PbO, sheet, -0.5% biaxial strain in its plane | AM05 (remark: without LO-TO splitting) | maximum zone-center phonon frequency (no LO-TO splitting) 475 cm^-1
ordered InP0.5As0.5 [P3m1] | GFN1-xTB (tight binding) (remark: without LO-TO splitting) | maximum zone-center phonon frequency (no LO-TO splitting) 342 cm^-1
HfSSe [P2_1/m], +1.6% strain applied along the [001] axis | LDA (remark: without LO-TO splitting) | maximum zone-center phonon frequency (no LO-TO splitting) 315 cm^-1
PbSiO4 [I-4] | GGA-PBEsol (remark: without LO-TO splitting) | maximum zone-center phonon frequency (no LO-TO splitting) 886 cm^-1
chalcopyrite magnesium silicon nitride, ε = +3% along [110], all other strain components zero | GGA-PBEsol (remark: without LO-TO splitting) | maximum zone-center phonon frequency (no LO-TO splitting) 842 cm^-1; vs experiment: unstrained MgSiN2 (wurtzite-derived orthorhombic, Pna21): highest zone-centre phonon = 1026 cm⁻¹ (powder, Raman)
hexagonal-diamond germanium [P6_3/mmc], -1% strain applied along the [11-20] axis | GFN1-xTB (tight binding) (remark: without LO-TO splitting) | maximum zone-center phonon frequency (no LO-TO splitting) 236 cm^-1; vs experiment: unstrained Ge (4-layer polytype, P63/mmc): highest zone-centre phonon = 299 cm⁻¹ (powder, Raman)
Cu2AuAl [Fm-3m], at 2.5 GPa | GGA-PBEsol (remark: without LO-TO splitting) | maximum zone-center phonon frequency (no LO-TO splitting) 250 cm^-1
ordered GaAs0.875P0.125 [P3m1], under biaxial strain of -0.8% in the (0001) plane | GGA-PBEsol (remark: without LO-TO splitting) | maximum zone-center phonon frequency (no LO-TO splitting) 362 cm^-1
AlPt2 [I4/mmm] | MACE-MPA-0 (machine-learned potential) (remark: without LO-TO splitting) | maximum zone-center phonon frequency (no LO-TO splitting) 276 cm^-1
wakefieldite (yttrium orthovanadate) | PET-OMAD-S (machine-learned potential) (remark: without LO-TO splitting) | maximum zone-center phonon frequency (no LO-TO splitting) 889 cm^-1; vs experiment: highest zone-centre phonon = 891.1 cm⁻¹ (Raman)
WSeTe [P-6m2] | r²SCAN+D3(BJ) (remark: without LO-TO splitting) | maximum zone-center phonon frequency (no LO-TO splitting) 298 cm^-1
ordered Mg0.5Zn0.5O [R-3m], +1.5% strain applied along the [11-20] axis | r²SCAN (remark: without LO-TO splitting) | maximum zone-center phonon frequency (no LO-TO splitting) 630 cm^-1